Computed values

formula & symmetry & case & theory & remark & result & experimental value \\
\hline
NbTaC2 & #59 & - & HSE06 & - & density of electronic states g(E) within roughly 0.2 eV on either side of the Fermi level 0.258 states/eV per atom & - \\
Ag2RhMg3 & #123 & - & MS-PBEl & - & density of electronic states g(E) within roughly 0.2 eV on either side of the Fermi level 0.293 states/eV per atom & - \\
Au2InSb & #6 & uniaxial [010] strain of -0.75% & r2SCAN+SOC & - & density of electronic states g(E) within roughly 0.2 eV on either side of the Fermi level 0.385 states/eV per atom; mean carrier speed at the Fermi energy 9.080 10⁵ m/s; strain energy 0.169 meV atom⁻¹; uniaxial stress (tension positive) -0.354 GPa & - \\
AuPtIrZr & #47 & - & r2SCAN & - & density of electronic states g(E) within roughly 0.2 eV on either side of the Fermi level 0.118 states/eV per atom & - \\
RuW2Ta3 & #123 & - & optB88-vdW & - & density of electronic states g(E) within roughly 0.2 eV on either side of the Fermi level 0.547 states/eV per atom & - \\
Cu8PtNi & #83 & under biaxial strain of +1.6% in the (001) plane, other dimensions fixed & r2SCAN & doubtful & density of electronic states g(E) within roughly 0.2 eV on either side of the Fermi level 0.436 states/eV per atom & - \\
ScTiIr2 & Cmmm & on the lattice of ScHfIr2 & HSE06 & - & density of electronic states g(E) within roughly 0.2 eV on either side of the Fermi level 0.399 states/eV per atom; mean carrier speed at the Fermi energy 5.341 10⁵ m/s & - \\
Nb4C2SeSTe2 & Cm & +0.5% biaxial strain in the (100) plane & r2SCAN & - & density of electronic states g(E) within roughly 0.2 eV on either side of the Fermi level 0.168 states/eV per atom & - \\
ZrTe2 & R-3m & - & vdW-DF-cx & - & density of electronic states g(E) within roughly 0.2 eV on either side of the Fermi level 0.309 states/eV per atom & - \\
MnGe (manganese monogermanide) & #191 & - & r2SCAN & - & density of electronic states g(E) within roughly 0.2 eV on either side of the Fermi level 0.313 states/eV per atom; spin polarization ratio near the Fermi energy -28.96 %; maximum local spin moment 2.475 μB & MnGe (B20 cubic, P213): ordered moment = 1.83 μB (for Mn, 10 K, neutron powder diffraction) \\
Fe2MnTi3 & #123 & P = 8 GPa & MGGAC & - & density of electronic states g(E) within roughly 0.2 eV on either side of the Fermi level 0.433 states/eV per atom; spin polarization ratio near the Fermi energy -53.42 %; maximum local spin moment 0.983 μB & - \\
AuPdSrSi2 & #119 & uniaxial [110] strain of +2.4% & r2SCAN & - & density of electronic states g(E) within roughly 0.2 eV on either side of the Fermi level 0.408 states/eV per atom; strain energy 2.667 meV atom⁻¹; uniaxial stress (tension positive) 1.852 GPa & - \\
Mg3Sc3Cu2 & P-62m & - & HSE06 & - & density of electronic states g(E) within roughly 0.2 eV on either side of the Fermi level 0.728 states/eV per atom & - \\
delafossite CoPdO2 & - & +2.4% shear deformation between [11-20] and [1-100] & r2SCAN & - & density of electronic states g(E) within roughly 0.2 eV on either side of the Fermi level 0.127 states/eV per atom; orientationally averaged unscreened plasma frequency 3.768 eV; orientation-averaged ρλ product 23.25 10⁻¹⁶ Ω m²; strain energy 1.736 meV atom⁻¹; shearing stress 2.391 GPa & unstrained CoPdO2 (R-3m): plasma energy = 4.09 eV (single crystal, in the basal plane, Drude fit to the optical conductivity) \\
CuPdPO & #129 & - & r2SCAN & - & density of electronic states g(E) within roughly 0.2 eV on either side of the Fermi level 0.587 states/eV per atom & - \\
Pt3Fe2Mn & #123 & - & PBEsol & not the ground state & density of electronic states g(E) within roughly 0.2 eV on either side of the Fermi level 0.921 states/eV per atom; spin polarization ratio near the Fermi energy -50.99 %; elastic constant C11 177.5 GPa; elastic constant C12 268.7 GPa; elastic constant C13 152.9 GPa; elastic constant C33 337.2 GPa & - \\
GaAg2SrGe & #44 & lattice parameters set to SrZn2GaGe values & HISS & - & density of electronic states g(E) within roughly 0.2 eV on either side of the Fermi level 0.304 states/eV per atom & - \\
InAu2Ni & #123 & lattice parameters set to PdAu2In values & HSEsol & - & density of electronic states g(E) within roughly 0.2 eV on either side of the Fermi level 0.308 states/eV per atom; spin polarization ratio near the Fermi energy 9.04 %; maximum local spin moment 0.393 μB & - \\
Zn4YMg3 & #123 & - & PBEsol & - & density of electronic states g(E) within roughly 0.2 eV on either side of the Fermi level 0.418 states/eV per atom & - \\
TiZrSe2Te2 & #156 & uniaxial [11-20] strain of +1% & r2SCAN+rVV10 & - & density of electronic states g(E) within roughly 0.2 eV on either side of the Fermi level 0.271 states/eV per atom & - \\
W4TaAl & #65 & - & r2SCAN & - & density of electronic states g(E) within roughly 0.2 eV on either side of the Fermi level 0.766 states/eV per atom & - \\
BaOsRuO6 & P312 & - & PBEsol & doubtful & density of electronic states g(E) within roughly 0.2 eV on either side of the Fermi level 0.387 states/eV per atom; isotropic shear modulus μ (Hill approximation) 33.16 GPa; Hill-averaged Young's modulus 89.34 GPa; elastic constant C11 198.8 GPa; elastic constant C12 127.5 GPa; elastic constant C13 61.46 GPa & - \\
Mg2Pb3 & R-3m & - & HISS & doubtful & density of electronic states g(E) within roughly 0.2 eV on either side of the Fermi level 0.374 states/eV per atom & - \\
InPdNi2 & #123 & - & HSE06 & doubtful: it relaxed to a cell whose proportions differ from the given one's by over 8% & density of electronic states g(E) within roughly 0.2 eV on either side of the Fermi level 0.382 states/eV per atom; spin polarization ratio near the Fermi energy -20.46 %; maximum local spin moment 0.862 μB & - \\
HgCu2GeS2Te2 & #42 & - & PBEsol & - & density of electronic states g(E) within roughly 0.2 eV on either side of the Fermi level 0.117 states/eV per atom & - \\
AuY & #63 & - & vdW-DF-cx & - & density of electronic states g(E) within roughly 0.2 eV on either side of the Fermi level 0.678 states/eV per atom; mean carrier speed at the Fermi energy 3.860 10⁵ m/s & - \\
AlMoV4 & #123 & P = 6 GPa & PBEsol & - & density of electronic states g(E) within roughly 0.2 eV on either side of the Fermi level 0.774 states/eV per atom & - \\
CoRhCaP2 & #119 & - & r2SCAN & - & density of electronic states g(E) within roughly 0.2 eV on either side of the Fermi level 0.448 states/eV per atom; spin polarization ratio near the Fermi energy 24.91 %; maximum local spin moment 1.107 μB & - \\
CrAu2Pd & P4/mmm & - & HSE12 & - & density of electronic states g(E) within roughly 0.2 eV on either side of the Fermi level 0.274 states/eV per atom; spin polarization ratio near the Fermi energy 38.53 %; maximum local spin moment 4.167 μB & - \\
AgAu2 & #139 & - & HSE06 & - & density of electronic states g(E) within roughly 0.2 eV on either side of the Fermi level 0.242 states/eV per atom; mean carrier speed at the Fermi energy 13.38 10⁵ m/s & - \\
Zn3RhCa2 & #166 & - & rVV10 & - & density of electronic states g(E) within roughly 0.2 eV on either side of the Fermi level 0.663 states/eV per atom & - \\
AlB3N3As & #8 & - & AM05 & - & density of electronic states g(E) within roughly 0.2 eV on either side of the Fermi level 0.127 states/eV per atom & - \\